Computed values

Compound  Symmetry  Case  expt.  Method  Remark  Result
TaNBr  Cmmm, orthorhombic  4 GPa  -  PBE  -  first-shell Ta bond distance (max.) 2.077 Å; volumetric strain -2.925 %
GaSb (gallium antimonide)  Pa3̄, cubic  2 GPa  -  PET-MAD-S 1.6 (machine-learned potential)  -  mean atomic volume 25.6 Å³ per atom
NiCo₂RuSi₈  P4/mmm, tetragonal  -  -  SevenNet-l3i5 (machine-learned potential)  -  frequency of the lowest Γ-point optical mode (negative values denote imaginary frequencies) 94.37 cm⁻¹
NbZrN₂  P4/mmm, tetragonal  -  -  PBE  -  near-Fermi-level density of states (DOS, window half-width ≈ 0.2 eV) 0.454 states/eV per atom; average Fermi velocity 8.232 10⁵ m/s
MnCoSb  I4̄m2, tetragonal  -  -  PET-OMat-S (machine-learned potential)  not the ground state  isotropic shear modulus μ (Hill approximation) 42.58 GPa; Young's modulus E in the Hill approximation 114.3 GPa; frequency of the highest optical mode at Γ in the computed cell 239.7 cm⁻¹; Poisson's ratio (Hill) 0.342; polycrystalline longitudinal sound velocity 4.724 km s⁻¹; polycrystalline transverse sound velocity 2.313 km s⁻¹
MoW  Imma, orthorhombic  Imma input geometry  -  PBEsol  -  near-Fermi-level density of states (DOS, window half-width ≈ 0.2 eV) 0.525 states/eV per atom; average Fermi velocity 7.529 10⁵ m/s
BAs (boron arsenide)  -  isolated sheet  -  GFN1-xTB (tight binding)  -  frequency of the lowest Γ-point optical mode (negative values denote imaginary frequencies) -190.0 cm⁻¹
Rb₅Cl₄I  P4/mmm, tetragonal  1.5 GPa  -  MACE-MPA-0 (machine-learned potential)  without LO-TO splitting  top zone-centre optical mode 187 cm⁻¹
Ti₃WN₄  P3̄m1, trigonal  -  -  LDA  -  density 8.411 g/cm^3; average nearest-neighbor distance ⟨d_NN⟩ 2.115 Å; unit cell dimension a 2.850 Å; unit-cell edge length c 10.76 Å; Ti-site bond length averaged over the 6 nearest neighbours 2.113 Å
Sn₂Ge₂SSe₃  Pm, monoclinic  -1.5% (001) biaxial strain  -  r2SCAN+rVV10  -  first-shell Ge bond distance (max.) 2.571 Å; lattice strain perpendicular to the (001) planes 0.799 %
GaIn₂P₂As  Imm2, orthorhombic  +0.75% (001) biaxial strain  -  PBE  -  unit cell dimension a 4.179 Å; cell length b 4.196 Å; unit-cell edge length c 17.58 Å; density 4.699 g/cm^3; average nearest-neighbor distance ⟨d_NN⟩ 2.524 Å; min. In–1NN distance 2.574 Å
GaAl4P4As  R3m  at 8 GPa  -  HSE06+D3(BJ)  -  calculated smallest valence-to-conduction band gap at the same k-point 3.079 eV
Al₂PSb  R3̄m, rhombohedral  -  -  SevenNet-l3i5 (machine-learned potential)  without LO-TO splitting  top zone-centre optical mode 270 cm⁻¹
Al₂InSc₂N₅  Immm, orthorhombic  -  -  r2SCAN+rVV10  -  calculated band gap 1.81 eV
Tl₂Te₅  I4/m, tetragonal  -  -  PBEsol  -  unit cell dimension a 7.964 Å; unit-cell edge length c 7.402 Å; density 7.404 g/cm^3; average nearest-neighbor distance ⟨d_NN⟩ 2.923 Å
CaAl2Si2  P-3m1  -  melting point = 940 °C (congruent, approximate)  r2SCAN  -  near-Fermi-level density of states (DOS, window half-width ≈ 0.2 eV) 0.089 states/eV per atom; temperature of fusion (T_fus) 1309 K
Ti₄Si₃Ge  P2/m, monoclinic  -  -  PBEsol  -  min. Ge–1NN distance 2.646 Å; first-shell Ge bond distance (max.) 2.968 Å
CuFeRh2F12  P-1  -  -  r2SCAN  -  largest single-site spin moment (m_max) 3.995 Bohr magnetons
Ti₈Si₇Ge  Fmmm, orthorhombic  -  -  PET-MAD-S 1.6 (machine-learned potential)  -  enthalpy of formation -0.53 eV/atom
ZnAu₃  Pm3̄m, cubic  -  -  PET-OMat-S (machine-learned potential)  -  isotropic shear modulus μ (Hill approximation) 17.17 GPa; Young's modulus E in the Hill approximation 49.25 GPa; single-crystal elastic constant C11 137.1 GPa; single-crystal elastic constant C12 119.7 GPa; single-crystal elastic constant C44 26.91 GPa; Poisson's ratio (Hill) 0.435
SrHfO₃ (strontium hafnate)  P4/mbm, tetragonal  -  SrHfO3 (Pnma): formation enthalpy = -3.697 eV/atom (298 K, Kubaschewski's thermochemical tables)  PBE  -  enthalpy of formation -3.55 eV/atom
TiTa₂Si₆  C222, orthorhombic  -  -  r2SCAN  -  near-Fermi-level density of states (DOS, window half-width ≈ 0.2 eV) 0.230 states/eV per atom
Fe₂CTe  Pmc2₁, orthorhombic  -  -  SCAN  -  near-Fermi-level density of states (DOS, window half-width ≈ 0.2 eV) 0.383 states/eV per atom; spin polarization near the Fermi level -2.08 %; largest single-site spin moment (m_max) 1.111 Bohr magnetons
alpha-NaOH  Cmcm  started as P21/m  b = 11.378 Å (294 K, X-ray diffraction, on the paper's own axes)  PBE  doubtful  cell length b 11.56 Å
GaB₃N₂As₂  P3m1, trigonal  -  -  GFN1-xTB (tight binding)  -  near-Fermi-level density of states (DOS, window half-width ≈ 0.2 eV) 0.216 states/eV per atom
GaBi₃O₆  R3, rhombohedral  -  -  PBE  -  frequency of the lowest Γ-point optical mode (negative values denote imaginary frequencies) 78.00 cm⁻¹
AlB₃N₄  P3m1, trigonal  -2% (112̄0) biaxial strain  -  GFN1-xTB (tight binding)  doubtful  electron band mass 2.03 m0
Al₂GaInP₄  Pm, monoclinic  strained +4.5% in shear between [001] and [100]  -  LDA  -  strain energy E_s 4.721 meV per atom; stress in shear 1.590 GPa
ZnHg₂S₃  P3m1, trigonal  -  -  HSE06  -  calculated band gap 0.95 eV
AlBNP  P3m1, trigonal  -  -  rev-vdW-DF2  -  enthalpy of formation -0.41 eV/atom
CdNiMn₂  P4/mmm, tetragonal  -  -  PET-OMat-S (machine-learned potential)  -  mean atomic volume 14.9 Å³ per atom
MnCdSeTe  Cm, monoclinic  uniaxially strained by +1.5% along [100]  -  LDA  -  calculated band gap 0.37 eV